Simulation summary

* scheelite DyVO₄: HSE06 (remark: 4f levels left out) calculated least direct gap 4.36 eV; vs lab value: DyVO4 (I41/amd): band gap 3.65 eV (powder, diffuse reflectance)
* FePd4 in I4/m, (001) surface: r2SCAN surface energy 1.8 J/m2
* BaBi2Co2O8 in R-3: r2SCAN+U largest atomic moment 2.60 μB, magnetisation 0.00 T, lead of parallel spins over the best other order -14 meV per magnetic atom
* Nb3Se2 in I4/mmm: anisotropic Eliashberg theory in r2SCAN superconducting temperature by anisotropic Eliashberg theory in r2SCAN, with any correction for spin-orbit coupling 0.4 K
* Sb2Te3 in P-3m1, temperature: 600, bands: hse06, carriers: electrons, doping: 19: perturbation theory (r2SCAN) electronic permittivity, as AMSET was given it 29.4
* (112)-oriented Ta₂ZnGa₅ surface in P4̄m2: r2SCAN surface energy 1.6 J/m2
* orthorhombic PtSi: r2SCAN volume 15 Å³/atom; vs lab value: volume 14.79 Å³/atom (diffraction)
* Be2Sn2As3P in C2: r2SCAN lattice thermal conductivity in its best direction at 300 K by the Boltzmann equation in r2SCAN 24.91 W/(m K)